WC predicts that RhCo₂Al₃ [P3̄m1, trigonal] has a near-Fermi-level density of states (DOS, window half-width ≈ 0.2 eV) of 0.399 states/eV per atom.
DFT (LDA) predicts that CSi5 [P3m1] (remark: doubtful: it includes the strain energy of another functional's geometry) has an E_form of 0.28 eV atom⁻¹.
revPBE predicts that Ni₃Cu₃Sn₂ [Pm, monoclinic] (at 6 GPa) has a V/N of 13.4 Å^3/atom.
PBEsol+U gives Li₂CoMn₃O₈ [R3m, rhombohedral] (-1% biaxial strain in the (0001) plane) a total magnetic moment per atom of 0.43 μB per atom.
DFT-r2SCAN predicts that In₄PAsSb₂ [P3m1, trigonal] (-0.75% biaxial strain in the (0001) plane) has an out-of-plane strain normal to (0001) of 0.385 %.
DFT-PBE gives LuNaSSe [I4₁md, tetragonal] (+1% uniaxial strain along [110]) a mean transverse normal strain of -0.292 %.
DFT-PBE gives PbZnSeTe [R3m, rhombohedral] a harmonic mean of the directional hole effective masses of 0.600 m₀.
PBE+U predicts that PbFe2SnO6 [R3] (-2.4% uniaxial strain along [0001], other dimensions held) has a highest spin magnetic moment among all atomic sites of 4.105 Bohr magnetons.
PBE+U predicts that Li4VO4 [Cmcm] has a highest spin magnetic moment among all atomic sites of 0.970 Bohr magnetons.
PET-OMat-S (machine-learned potential) gives ZrCr₂N₃ [I4/mmm, tetragonal] (remark: not the ground state) a lowest zone-center optical phonon frequency (negative if imaginary) of -68.43 cm^-1.
GW (G0W0@PBEsol) gives Hf₂SiGeO₈ [P2/m, monoclinic] a theoretical smallest valence-to-conduction band gap at the same k-point of 3.646 eV.
DFT (LDA) predicts that Pb₃HfZr₂O₉ [P3m1, trigonal] has an electron effective mass m* of 0.36 m₀.
DFT-r2SCAN predicts that a two-dimensional (2D) nanosheet of WReS₃Te has a theoretical electronic band gap of 0.00 eV.
SevenNet-0 (machine-learned potential) predicts that MgCdZn2O4 [P3m1] (P3m1 order with 10% unlike pairs) has a ΔE relative to the P3m1 ordered structure (40% unlike pairs) of 4.670 meV per atom.
As measured, CuCrO2 (R-3m) has a band gap of 3.2 eV. mBJ gives cuprous chromite (CuCrO₂) [C2/m, monoclinic] a theoretical electronic band gap of 1.92 eV.
LAK predicts that HfSn₅O₆ [P6̄, hexagonal] has a near-Fermi-level density of states (DOS, window half-width ≈ 0.4 eV) of 0.147 states/eV per atom.
DFT-PBE predicts that Mn2Fe3Pt4Ni3 [Amm2] (-3% uniaxial strain along [001]) has a V/N of 13.2 Å^3/atom.
In the lab, unstrained HfSiO4 (amorphous) shows a band gap of 6.0 eV. DFT-r2SCAN predicts that hafnium orthosilicate (HfSiO₄) [Cmmm, orthorhombic] (on the lattice of TiSiO4) has a theoretical electronic band gap of 2.32 eV.
PW91 gives TlGaPAs [R3m, rhombohedral] (remark: doubtful) a near-Fermi-level density of states (DOS, window half-width ≈ 0.2 eV) of 0.060 states/eV per atom.
When AlPO4 (berlinite, P3121) is measured, the bulk modulus is 36 GPa (single crystal, isothermal, pressure derivative assumed 4, static compression). DFT-PBEsol gives AlPO4 [I-4] a compression modulus of 19 GPa.
DFT (LDA) predicts that L12 LaSn3 [Pm-3m] (+2.25% uniaxial strain along [001], other dimensions held) has an energy difference ΔE with respect to the unstrained lattice of 3.680 meV per atom and a uniaxial stress (tension positive) of 1.896 GPa.
When HoRu2Ge2 (I4/mmm) is measured, the ordered moment is 6.6 μB (for Ho). DFT-PBEsol predicts that HoRu₂Ge₂ [I4/mmm, tetragonal] has a near-Fermi-level density of states (DOS, window half-width ≈ 0.2 eV) of 1.228 states/eV per atom, an electron spin polarization in an energy window around EF of -54.57 % and a highest spin magnetic moment among all atomic sites of 3.633 Bohr magnetons.
As measured, unstrained ScAuSi (P-6m2) has a = 4.212, c = 6.803 Å (diffraction). DFT-r2SCAN gives ScAuSi [P-6m2] (-0.5% biaxial strain in the (0001) plane) a unit-cell edge length a of 4.202 Å, a c lattice constant of 6.907 Å, a density of 8.491 g cm⁻³, a mean nearest-neighbor separation of 2.601 Å, a min. Si–1NN distance of 2.489 Å and a maximum first-shell bond length around silicon of 3.171 Å.
AM05 gives WMo [R3̄m, rhombohedral] (remark: doubtful: it includes the strain energy of another functional's geometry) a relative energy vs. the P21/m polymorph of 412.0 meV per atom.